Calculated properties

| Compound | Space group | Method | Cell volume per atom [Å3/atom] | observed |
|---|---|---|---|---|
| marcasite-type RuTe2 | Pnnm | r2SCAN | 23 | volume 22.66 Å³/atom (diffraction) |
| Zr$_{2}$Rh$_{3}$Pd$_{3}$ | #47 | r2SCAN | 16 | - |
| Y$_{3}$AlO$_{6}$ | #36 | r2SCAN+rVV10 | 13 | - |
| gallium(I) bromide | #63 | optB86b-vdW | 27 | - |
| Al$_{3}$O$_{3}$N | #166 | HSE06 | 9 | - |
| Ba$_{8}$Bi$_{5}$Te | #82 | r2SCAN+rVV10 | 42 | - |
| Ga$_{4}$BiAs$_{3}$ | #215 | r2SCAN+rVV10 | 25 | - |
| Ca4Bi2O | I4/mmm | r2SCAN+rVV10 | 26 | - |
| PrNiGe2 | Cmcm | r2SCAN | 19 | - |
| Be$_{2}$GeSiAs$_{4}$ | #82 | r2SCAN+rVV10 | 19 | - |
| Hf$_{4}$N$_{3}$ | #160 | r2SCAN | 13 | - |
| Nb$_{7}$Te$_{6}$ | #2 | r2SCAN | 24 | - |
| MgZr | #123 | r2SCAN | 22 | - |
| Ca$_{2}$Ge$_{7}$O$_{16}$ | #117 | PBE0 | 12 | volume 11.92 Å³/atom (295 K, diffraction) |
| Li$_{2}$PdSn | #225 | r2SCAN+rVV10 | 15 | - |
| Hf$_{7}$Nb(P$_{2}$O$_{7}$)$_{8}$ | #1 | r2SCAN | 15 | - |